Simulation summary

| crystal | symmetry | system | theory | remark | result | lab value |
|---|---|---|---|---|---|---|
| Be3CdO4 | I-42m | - | r2SCAN+rVV10 | - | formation energy -2.35 eV/atom | - |
| BAs | - | sheet | PBEsol | - | mean in-plane Young's modulus of the sheet 118.7 N/m | - |
| ordered Sc0.5In0.5N | Pmn2_1, #31 | +1.6% strain applied along the [001] axis | PBEsol | - | hole mass (harmonic mean over directions) 1.031 m_e; energy relative to the unstrained cell 0.866 meV/atom; uniaxial stress, positive in tension 1.221 GPa | - |
| Au4InP | F-43m, #216 | - | PBEsol | doubtful | density of states within about 0.2 eV of the Fermi level 0.384 states/eV per atom | - |
| Pt3Pd2Ni3Si4 | Pm, #6 | +1% strain applied along the [001] axis | PBE | - | density of states within about 0.4 eV of the Fermi level 0.214 states/eV per atom; energy relative to the unstrained cell 0.658 meV/atom; uniaxial stress, positive in tension 1.558 GPa | - |
| In2AlAsSb2 | P3m1 | - | PBEsol | - | elastic constant C33 93.47 GPa; elastic constant C44 21.18 GPa | - |
| MgCdHg3Te5 | Imm2 | - | r2SCAN | without LO-TO splitting | highest zone-center phonon frequency 261 cm-1 | - |
| PdNiGe2 | Pmn2_1, #31 | - | LDA | - | formation energy -0.41 eV/atom | - |
| AgLiTaNbO6 | R3, #146 | +2% strain applied along the [0001] axis | MACE-MPA-0 (machine-learned potential) | - | energy relative to the unstrained cell 2.197 meV/atom; uniaxial stress, positive in tension 2.963 GPa | - |
| modified-fluorite RuO2 | - | - | r2SCAN | - | bulk modulus 312 GPa | bulk modulus 399 GPa (cubic Pa-3) |
| 2H-SiC | P6_3mc, #186 | uniaxial strain ∥ [11-20]: -1.5%, transverse dimensions constant | SevenNet-l3i5 (machine-learned potential) | - | lowest optical phonon at the zone centre (negative if imaginary) 234.5 cm⁻¹ | - |
| ThAs2 | P4/nmm | - | r2SCAN+SOC | - | volume 24.2 Å³/atom | volume 23.86 Å³/atom (diffraction) |
| HfZr3Si4 | Pm | - | PBEsol | - | formation energy -1.00 eV/atom | - |
| PdCo2Si6 | P-3m1, #164 | - | rev-vdW-DF2 | - | formation energy -0.38 eV/atom | - |
| Pb4SSe2Te | Cm, #8 | - | GFN1-xTB (tight binding) | without LO-TO splitting | highest zone-center phonon frequency 249 cm-1 | - |
| RuPd | P4/mmm | on the lattice of MnPd | PW91 | - | density of states within about 0.4 eV of the Fermi level 1.478 states/eV per atom | - |
| Fe7Co4Ni3 | Pm, #6 | under +2.25% shear between [001] and [010] | PBE | - | density of states within about 0.4 eV of the Fermi level 1.013 states/eV per atom; spin polarisation near the Fermi level -44.37 %; largest spin moment on one atom 2.619 μB | - |
| NiC3P4 | I-42m, #121 | P = 4 GPa | rev-vdW-DF2 | doubtful | density of states within about 0.2 eV of the Fermi level 0.030 states/eV per atom | - |
| anatase TiO2 | I41/amd | - | Buckingham (force field) | - | volume 11.3 Å³/atom | volume 11.35 Å³/atom (298 K, diffraction) |
| Co4Ni4Si3Ge | Pm | -1% uniaxial strain along [010] | PBE | - | volume 11.0 Å³/atom | - |
| W2N | I4_1/amd, #141 | - | PBEsol | - | density of states within about 0.2 eV of the Fermi level 0.567 states/eV per atom | - |
| Ni3Au | Imm2, #44 | biaxially strained by +1% in the (010) plane | LDA | - | net magnetic moment 0.39 μB/atom | unstrained Ni0.75Au0.25 (alloy, Fm-3m): saturation moment per atom 0.32 μB (quenched solid solution, from saturation magnetisation extrapolated to 0 K) |
| ordered W0.75Mo0.25Se2 | Pmm2, #25 | biaxially strained by +1% in the (010) plane | PBE+D3(BJ) | - | energy relative to the unstrained cell 2.584 meV/atom; mean in-plane stress, positive in tension 2.224 GPa | - |
| Hf4ZrCN4 | R3m, #160 | - | LDA | doubtful: it includes the strain energy of another functional's geometry | formation energy -1.96 eV/atom | - |